| crystal | symmetry | case | theory | remark | result | observed |
|---|---|---|---|---|---|---|
| Hf2SiN4 | I-42d | - | LAK | - | conduction-band effective mass 0.58 m₀ | - |
| ReWO6 | Pmma | under uniaxial strain of +3% in the [100] direction | PBEsol | - | distance from W to its farthest first-shell neighbor 1.924 Å; average lateral strain -1.024 % | - |
| NaAlSi | P4/nmm | +1.5% biaxial strain in the (001) plane | PBEsol | - | out-of-plane strain normal to (001) -0.887 % | - |
| VNbTi2N4 | Pmmm | ε_biax = -2% in the (001) plane | r²SCAN | doubtful | total energy per atom referenced to zero strain 14.74 meV atom⁻¹ | - |
| InAg | P-6m2 | - | MACE-MPA-0 (machine-learned potential) | - | atomic volume 21.2 Å³ per atom | - |
| ordered Zr0.5Hf0.5O2 | P4/mmm | P = 5 GPa | PBEsol | - | lattice parameter a 3.552 Å; c 5.023 Å; ρ 8.746 g/cc; mean NN distance 2.173 Å; shortest Zr–X distance (X in the first shell) 2.178 Å; distance from Zr to its farthest first-shell neighbor 2.178 Å | - |
| orthorhombic SnAg3 | - | ε_biax = -0.75% in the (001) plane | PBE | - | calculated band gap 0.00 eV | unstrained SnAg3 (Pmmn): band gap 0 eV (a metal, no gap) |
| Mg6ZnS7 | R-3m | -0.75% biaxial strain in the (0001) plane | PBE | doubtful | harmonic mean of the directional hole effective masses 1.026 m₀ | - |
| ordered Mg0.5Cd0.5WO4 | P2 | - | PBE | - | enthalpy of formation -2.14 eV/atom | - |
| ZrW2TiSi4 | Pm | -0.75% biaxial strain in the (001) plane | PBE | - | distance from W to its farthest first-shell neighbor 2.702 Å; out-of-plane strain normal to (001) 0.776 % | - |
| Co2RuSi | Fm-3m | - | PET-OMat-S (machine-learned potential) | doubtful: the cell is unstable against strain in DFT | C11 122.3 GPa; C12 233.4 GPa; C44 55.88 GPa | - |
| rock salt ZrN | Fm-3m | - | PBE | - | C44 117.7 GPa; polycrystalline Poisson's ratio ν (Hill average) 0.254; polycrystalline longitudinal sound velocity 7.926 km/s; transverse sound velocity vt of the polycrystalline aggregate 4.555 km/s; Debye temperature derived from elastic moduli 656.0 K | C44 138 GPa (rock salt), Poisson's ratio 0.22 (sound velocity), Debye temperature 515 K (B1, calorimetric, computed per mole of metal atoms only, low-temperature specific heat) |
| Li2SbPO6 | R-3 | - | PBEsol | - | C13 132.1 GPa; C33 281.1 GPa; C44 144.0 GPa; polycrystalline Poisson's ratio ν (Hill average) 0.229; polycrystalline longitudinal sound velocity 8.269 km/s; transverse sound velocity vt of the polycrystalline aggregate 4.901 km/s | - |
| PbSe | Fm-3m | on the lattice of BaSe | PBEsol | - | Voigt–Reuss–Hill shear modulus 17.97 GPa; E_Hill 40.13 GPa; C11 42.16 GPa; C12 5.09 GPa; C44 17.60 GPa | unstrained PbSe (clausthalite, Fm-3m): Young's modulus 66.9 GPa; unstrained PbSe (rock salt, Fm-3m): shear modulus 25.3 GPa (ultrasonic sound velocity) |
| Bi3SbTe6 | Pm | +2.4% uniaxial strain along [100] | GFN1-xTB (tight binding) | - | atomic volume 30.4 Å³ per atom | - |
| VTaS5 | I4mm | - | PBE | - | atomic volume 31.9 Å³ per atom | - |
| V3TiO6 | R3 | - | r²SCAN | - | total density of states (TDOS) at EF 0.673 states/eV per atom; spin polarization near the Fermi level 3.70 %; largest local spin magnetic moment μ_spin 1.885 Bohr magnetons | - |
| Li2CuO2 | Immm | - | LDA | - | spin polarization near the Fermi level -2.67 %; largest local spin magnetic moment μ_spin 0.484 Bohr magnetons | ordered moment 0.92 μB (for Cu, very low temperature) |
| ordered Hf0.5Zr0.25Ti0.25N | P2/m | - | PBEsol | - | lattice parameter a 5.447 Å; lattice parameter b 3.153 Å; c 5.454 Å; ρ 10.39 g/cc; mean NN distance 2.215 Å; angle between the a and c axes of the conventional cell 109.5 deg | - |
| HfNF | F-43m | - | GW (G₀W₀@LDA) | doubtful: the step to a band edge, which was taken from another method's bands, may not hold here | calculated band gap 5.54 eV | - |
| Zr | Fm-3m | - | PBEsol | - | average DOS within approximately ±0.2 eV of the Fermi level 1.429 states/eV per atom; average Fermi velocity 5.076 10⁵ m/s | - |
| PdMgF4 | Cmmm | - | r²SCAN+rVV10 | - | calculated band gap 0.00 eV | - |
| CoPd | P-6m2 | +1.5% uniaxial strain along [0001] | MACE-MPA-0 (machine-learned potential) | without LO-TO splitting | highest-frequency Γ mode without LO–TO splitting 212 cm⁻¹ | - |
| ZrSn3C4 | P-43m | +1% uniaxial strain along [001] | PBEsol | - | lowest Γ-point phonon frequency excluding acoustic modes (imaginary reported as negative) 125.1 cm⁻¹; mean electronic dielectric constant ε∞ 11.19 | - |
| corundum-type In2O3 | R-3c | ε_biax = +3.6% in the (0001) plane | HSE06@PBE | - | calculated lowest direct bandgap 2.116 eV | unstrained In2O3 (cubic bixbyite, Ia-3): band gap 2.9 eV |
| MoNb2Ge2Si4 | Cm | - | PBE | - | atomic volume 15.0 Å³ per atom | - |
| TiSiO4 | I41md | - | AM05 | - | harmonic mean of the directional hole effective masses 1.566 m₀ | - |
| ordered In0.75Al0.25N | Pm | ε = +2% along [100], all other strain components zero | PBE0@PBE | - | calculated lowest direct bandgap 1.826 eV | - |
| Sr2MgB2O6 | C2/m | - | SevenNet-l3i5 (machine-learned potential) | - | atomic volume 11.7 Å³ per atom | volume 11.35 Å³/atom (113 K, diffraction) |
| ordered Mg0.5Zn0.5Se | P63mc | P = 4 GPa | LDA | - | change in cell volume -5.702 % | - |
| NaAgTa2O6 | R3 | - | PBEsol | - | enthalpy of formation -2.39 eV/atom | - |
| Al2AsSb | P-4m2 | - | PBEsol | - | C13 46.19 GPa; C33 92.39 GPa; C44 42.68 GPa | - |